Calculated properties

rhombohedral Co8TiY3 (space group R3m) | PET-OMat-S (machine-learned potential) | elastic stiffness coefficient c44: 26.44 GPa | Poisson's ratio (Voigt–Reuss–Hill average): 0.372 | polycrystalline longitudinal sound velocity: 4.309 km s⁻¹ | polycrystalline shear wave velocity: 1.947 km s⁻¹ | θD from elastic constants: 268.1 K
rhombohedral TcCaF6 (space group R-3), -3% biaxial strain in the (0001) plane | GGA-PBEsol | a: 5.705 angstrom
monoclinic barium bismuth oxide (space group C2/m), +1.5% uniaxial strain along [001] | r2SCAN meta-GGA | a: 10.68 angstrom | length of lattice vector b: 6.119 angstrom | lattice parameter c: 6.308 angstrom | ρ: 7.838 g/cm3 | mean nearest-neighbor separation: 2.268 angstrom | min. Bi–1NN distance: 2.131 angstrom; vs measured: BaBiO3 (monoclinic distorted perovskite, C2/m): a = 6.182, b = 6.136, c = 8.663 Å (ceramic, 300 K, X-ray powder diffraction, on the paper's own axes); unstrained BaBiO3 (orthorhombic): density 7.88 g/cm³
hexagonal ZnPt2 (space group P6_3/mmc) | PET-OMat-S (machine-learned potential) | G_VRH: 35.10 GPa | VRH Young's modulus: 99.16 GPa | elastic stiffness coefficient c11: 253.9 GPa | elastic stiffness coefficient c12: 201.8 GPa | elastic stiffness coefficient c13: 111.8 GPa | elastic stiffness coefficient c33: 341.4 GPa
hexagonal NiSc5 (space group P6_3/mmc) | MACE-MPA-0 (machine-learned potential) | elastic stiffness coefficient c44: 5.92 GPa | Poisson's ratio (Voigt–Reuss–Hill average): 0.369 | polycrystalline longitudinal sound velocity: 4.256 km s⁻¹ | polycrystalline shear wave velocity: 1.940 km s⁻¹ | θD from elastic constants: 233.2 K
trigonal CdBa2S3 (space group P-3m1) | SevenNet-0 (machine-learned potential) (remark: without LO-TO splitting) | ω_max(Γ): 239 cm-1
C14H12N2Se4 (space group P-1), at 2 GPa | HSE06+D3 | calculated energy gap: 1.12 eV
orthorhombic Co3Ru4W (space group Cmm2), at 1.5 GPa | r2SCAN meta-GGA | magnetization M: 0.44 μB/atom
tetragonal Ag4Sr (space group I4/mmm), +1.6% biaxial strain in the (100) plane | r2SCAN meta-GGA | average volume per atom: 23.3 Å3/atom
rhombohedral Hg2Cd5S6Se (space group R3m) | PET-OMat-S+D3(BJ) (machine-learned potential) | G_VRH: 16.16 GPa | VRH Young's modulus: 44.27 GPa | elastic stiffness coefficient c11: 83.87 GPa | elastic stiffness coefficient c12: 45.21 GPa | elastic stiffness coefficient c13: 40.85 GPa | elastic stiffness coefficient c33: 88.17 GPa
MgCl2 (anhydrous magnesium chloride), sheet, +0.5% biaxial strain in its plane | HSE12s | electron band mass: 0.40 m_0
Ru4CoIr7 (space group C2) | OFR2 | average DOS within approximately ±0.4 eV of the Fermi level: 0.990 states/eV per atom